Computed values

At the r2SCAN meta-GGA level, K2CaSnO4 (space group P2/m) shows a mean distance from K to its 6 nearest neighbours of 2.740 Å.
At the r²SCAN+rVV10 level, HfSnGe2O8 (space group Pmmm, orthorhombic) shows a computed smallest direct gap of 2.121 eV.
At the DFT (PBEsol) level, Ti2LiSb3 (space group P-4m2, tetragonal) (with the lattice vectors of Ti2ZnSb3) shows a computed band gap of 0.0 eV.
According to HSE06 hybrid DFT, ZnHg2SeTe2 (space group P3m1, trigonal) has a volume of 31 Å³ per atom.
According to vdW-DF3-opt1, linzhiite (FeSi2) (+2% [001] uniaxial strain, lateral dimensions fixed) (remark: without LO-TO splitting) has a top optical phonon of 508 cm⁻¹.
At the M05-2X level, SbAsTe3 (space group Cm) shows a computed smallest direct gap of 2.329 eV.
According to DFT (PBEsol), BaSr3Cl4I4 (space group I4mm) (remark: doubtful) has a hole mass (harmonic mean over directions) of 0.614 m_e.
According to r2SCAN meta-GGA, V2CoC (space group R3m, rhombohedral) (with the lattice vectors of V2IrC) (remark: doubtful) has a mean distance to the nearest neighbour of 2.156 Å and a mean distance from the Co site to its 12 nearest neighbours of 2.752 Å.
According to PET-OMAD-S (machine-learned potential), NbNiCuAl (space group F-43m) has a bulk modulus of 161 GPa.
According to PET-MAD-S 1.6 (machine-learned potential), Hf3N4 (space group R-3m, rhombohedral) has a volume of 12 Å³ per atom. Experiment gives Hf3N4 (I-43d) a volume of 10.75 Å³/atom (diffraction).
At the DFT (PBEsol) level, Ag2Zn (space group I4/mmm, tetragonal) (-1.2% biaxial strain parallel to (100)) shows a density of states within about 0.2 eV of the Fermi level of 0.279 states/eV per atom and a mean Fermi velocity of 11.49 10⁵ m/s.
According to rev-vdW-DF2, 4H-SnS2 (space group P63mc) (at 4 GPa) (remark: without LO-TO splitting) has a top optical phonon of 356 cm⁻¹. Experiment gives SnS2 (P-3m1) at ambient pressure a highest zone-centre phonon of 339 cm⁻¹ (single crystal, room-temperature far-infrared reflectivity).
According to r2SCAN meta-GGA, HfPdSn (space group Cmcm) has a density of states within about 0.4 eV of the Fermi level of 0.591 states/eV per atom.
At the AM05 level, CuYSn (space group P6_3mc, hexagonal) shows an energy of formation of -0.6 eV per atom.
At the r²SCAN+rVV10 level, SiGeBi2Se6 (space group P31m, trigonal) (remark: doubtful: it includes the strain energy of another functional's geometry) shows an energy of formation of -0.4 eV per atom.
According to WC, Mo3In (space group Pm-3n, cubic) (remark: without LO-TO splitting) has a top optical phonon of 240 cm⁻¹.
According to DFT (PBEsol), Zr2ZnAl3 (space group P6_3/mmc, hexagonal) has an energy of formation of -0.5 eV per atom.
At the MS-PBEl level, NiAl (space group Pmmn, orthorhombic) shows a density of states within about 0.4 eV of the Fermi level of 0.442 states/eV per atom.
According to HSE06 hybrid DFT, YAlSi (space group Cmcm) has a computed band gap of 0.0 eV.
According to optB88-vdW, BaSr5Se3Te3 (space group Cm, monoclinic) (remark: doubtful: it includes the strain energy of another functional's geometry) has an energy of mixing from Ba2SeTe and Sr2SeTe in the R-3m structure of 7.909 meV/atom.
According to optB86b-vdW, Mg5InAl (space group P4/mmm, tetragonal) has an energy of formation of 0.0 eV per atom.
At the DFT-LDA level, Ti2BTe (space group R-3m, rhombohedral) shows a volume of 15 Å³ per atom.
At the r2SCAN meta-GGA level, PtPd2NiGe2 (space group P-4m2, tetragonal) shows a density of 11.54 g/cm³, a mean distance to the nearest neighbour of 2.438 Å, a lattice constant a of 3.716 Å, a lattice constant c of 6.375 Å and a mean distance from the Pt site to its 8 nearest neighbours of 2.547 Å.
According to HSE06+BSE, Li7O2Cl3 (space group I4/mmm, tetragonal) (with the lattice vectors of Li7O2Br3) has a binding energy of the lowest direct exciton of 0.782 eV, an energy of the lowest bright exciton of 5.553 eV and a refractive index at 589 nm with excitons of 1.851.